First-principles data

pyrite-type magnesium ditelluride, start: r²SCAN by GW (G0W0 from r2SCAN) -> calculated bandgap energy 2.21 eV
LuO$_{6}$Sr$_{2}$Ta (Fm$\bar{3}$m) by r2SCANh -> calculated min. direct gap 4.96 eV, ρ 7.41 g/cm³, E$_{hull}$ (compound itself excluded from the hull) 50 meV per atom
Al$_{5}$Ni$_{7}$Ti$_{3}$ (R3m) by DFT (PBE) -> volume per atom 13.3 Å³ per atom
La$_{3}$Th$_{4}$Y$_{4}$ (I4/mmm) by DFT (PBEsol) -> ρ 8.16 g/cm³, Fermi-level density of states 1.62 per eV per atom
KBF$_{4}$ (potassium tetrafluoroborate) (I4$_{1}$/a) by DFT (PBE) -> calculated bandgap energy 7.77 eV
Cr$_{2}$H$_{13}$Li$_{5}$ (P1) by DFT (r2SCAN) -> ρ 1.48 g/cm³, E$_{hull}$ (compound itself excluded from the hull) 79 meV per atom, E$_{coh}$ 2.46 eV/atom
F$_{6}$FeKRb$_{2}$ (Fm$\bar{3}$m) by DFT (PBE) -> magnetic moment per atom 0.00 μB/atom
elpasolite AlF$_{6}$NaRb$_{2}$ by r2SCAN0 -> calculated bandgap energy 10.93 eV
MnO(OH)$_{2}$ (manganese(IV) oxyhydroxide) (Cm) by r2SCAN+U+rVV10 -> ρ 3.60 g/cm³, E$_{hull}$ (compound itself excluded from the hull) 31 meV per atom [measured: MnO(OH)2 (amorphous): density = 2.58 g/cm³]
NaCuNiF6 (R3), transition: Curie by PBE+U linear response, Monte Carlo -> T$_{C}$ from linear-response J$_{ij}$ 544 K
Ag$_{2}$Cs$_{2}$GeS$_{4}$ (Fddd) by r2SCAN+rVV10 -> volume per atom 28.5 Å³ per atom
Be$_{2}$N$_{2}$Zn (R$\bar{3}$m) by DFT (r2SCAN) -> formation energy -0.71 eV/atom
nickeline (nickel arsenide), double counting: fixed, kelvin: 600 by PBEsol+DMFT at 600 K with a fixed double counting, paramagnetic -> band gap of the paramagnetic state from DMFT 0.0 eV, effective mass enhancement from dynamical mean-field theory 1.2, Sommerfeld coefficient γ per formula unit from DMFT 2.7 mJ/(mol K²), maximum persistent local magnetic moment along one axis in the paramagnetic state (DMFT) 0.0 μ_B, maximum DMFT instantaneous local moment √⟨m_z²⟩ 1.02 μ_B [measured: NiAs (niccolite, P63/mmc): band gap = 0 eV (metallic, no gap)]
LiNa$_{5}$O$_{7}$Si$_{2}$ (P1) by DFT (r2SCAN) -> volume per atom 12.1 Å³ per atom
KTaF$_{6}$ (potassium hexafluorotantalate) (Cmcm) by DFT (PBE) -> magnetic moment per atom 0.00 μB/atom
AsOBr3 (Pnma) by r2SCAN+rVV10 -> formation energy -0.49 eV/atom
Sn2OF5 (C2/m) by DFT (PBE) -> volume per atom 15.1 Å³ per atom [measured: volume = 14.19 Å³/atom (293 K, diffraction)]
As$_{2}$Ca$_{2}$Cd (Cmc2$_{1}$) by r2SCAN+rVV10 -> formation energy -1.12 eV/atom
GaAl3O6 (R3) by hybrid DFT (HSE06) -> calculated bandgap energy 6.84 eV [measured: GaAl3O6 (alloy, R-3c): band gap = 7.88 eV (film, XPS energy-loss onset)]
HgB2S4 (P-1) by r2SCAN+rVV10 -> volume per atom 21.7 Å³ per atom
Br$_{2}$PbTeTl$_{2}$ (P3m1) by DFT (r2SCAN) -> calculated bandgap energy 1.34 eV
BaSrSbO₃N (Imm2, No. 44) by DFT (r2SCAN) -> calculated min. direct gap 2.15 eV
PtBr$_{2}$ (platinum(II) bromide) (P2$_{1}$/c) by r2SCAN+rVV10 -> calculated bandgap energy 0.80 eV
BaSb$_{5}$Ti$_{3}$ (P6/mmm), without spin polarization by DFT (r2SCAN) -> ρ 6.02 g/cm³, E$_{coh}$ 3.84 eV/atom, Fermi-level density of states 0.44 per eV per atom
BNiRh$_{5}$Zr$_{2}$ (I4mm) by DFT (r2SCAN) -> bulk elastic modulus 227 GPa
La$_{3}$SbSe$_{3}$ (R3c) by DFT (PBEsol) -> formation energy -1.84 eV/atom
FeLuSi (Pnma) by DFT (PBEsol) -> volume per atom 15.2 Å³ per atom
CoMnO$_{3}$ (R$\bar{3}$) by r2SCAN+U -> ρ 5.55 g/cm³, E$_{hull}$ (compound itself excluded from the hull) -7 meV per atom
BaSrS2 (P4/nmm) by r2SCAN+rVV10 -> magnetic moment per atom 0.00 μB/atom
Ruddlesden-Popper Cr$_{2}$O$_{7}$Sr$_{3}$ (I4/mmm) by r2SCAN+U -> max. atomic moment 1.65 μ_B, volume magnetization μ$_{0M}$ 0.00 T, magnetic energy difference ΔE = E$_{other}$ − E$_{FM}$ (lowest-energy other order) -37 meV per magnetic atom
RbInP$_{2}$O$_{7}$ (rubidium indium pyrophosphate) (P2$_{1}$/c) by DFT (r2SCAN) -> volume per atom 14.8 Å³ per atom [measured: volume = 14.66 Å³/atom (293 K, diffraction)]
NaNiO$_{4}$Ru (Pm) by r2SCAN+U -> volume per atom 11.9 Å³ per atom